* C15 ScAl2, uniaxial [111] strain of +1.5%: PBEsol atomic volume 17.9 Å3/atom
* SnGe (P6_3/mmc, No. 194), at a pressure of 6 GPa: PET-MAD-S 1.6 (machine-learned potential) enthalpy difference with respect to the Pmma structure 110.1 meV/atom
* NaLiTaNbS6 (R3, No. 146): PBEsol (remark: doubtful) electron effective mass 0.71 m_e
* Th2BiN2 (I4/mmm), at 2 GPa: r2SCAN (remark: without LO-TO splitting) maximum zone-center phonon frequency (no LO-TO splitting) 557 1/cm
* AlBN2 (P-6m2, No. 187): GW (G0W0@PBEsol) calculated smallest direct gap 4.444 eV
* In2Ga5As2Sb5 (Cm, No. 8): PBEsol unit-cell edge length a 18.73 Å, b lattice parameter 4.318 Å, length of lattice vector c 10.57 Å, mass per unit volume 5.587 g/cm^3, ⟨dNN⟩ 2.584 Å, lattice parameter β (conventional cell) 111.7 deg
* Ga4TeSeS2 (P3m1, No. 156): LDA (remark: doubtful: it includes the strain energy of another functional's geometry) ΔEf -0.49 eV/atom
* Pt4Pd2Si3 (Amm2), +2.25% shear strain between [010] and [100]: PBE ⟨dNN⟩ 2.454 Å, minimum first-shell distance around Si 2.392 Å, longest Si–X distance (X = first-shell neighbor) 2.927 Å
* Hf3Ge3N8 (Imm2, No. 44): r²SCAN+D3(BJ)-ATM static dielectric constant ε0 27.3
* PbSiO4 (Cmmm, No. 65): PBEsol atomic volume 10.8 Å3/atom
* ZrSi2O6 (C2/c, No. 15): MACE-MPA-0 (machine-learned potential) (remark: without LO-TO splitting) maximum zone-center phonon frequency (no LO-TO splitting) 1034 1/cm
* Sr2RuNbO6 (I4/m, No. 87), biaxially strained by -0.75% in the (001) plane: PBEsol unit-cell edge length a 5.534 Å, length of lattice vector c 7.988 Å, mass per unit volume 6.315 g/cm^3, ⟨dNN⟩ 2.102 Å, minimum first-shell distance around Sr 2.619 Å, longest Sr–X distance (X = first-shell neighbor) 2.985 Å
* Li4SiGeO6 (Cm, No. 8), uniaxial [001] strain of -2.4%: PET-OMat-S (machine-learned potential) atomic volume 10.4 Å3/atom
* Ga3P2Sb (Imm2, No. 44): MACE-MPA-0 (machine-learned potential) bulk modulus 68 GPa
* Ta2Nb3C5 (Immm, No. 71): r2SCAN mass per unit volume 10.38 g/cm^3, ⟨dNN⟩ 2.232 Å, unit-cell edge length a 3.162 Å, b lattice parameter 4.481 Å, length of lattice vector c 15.82 Å, average distance from the C site to its 6 nearest neighbors 2.238 Å
* 3C-SiC (F-43m), at 6 GPa: SevenNet-l3i5 (machine-learned potential) atomic volume 10.2 Å3/atom [experiment: SiC (F-43m) at ambient pressure: volume 10.35 Å³/atom (diffraction)]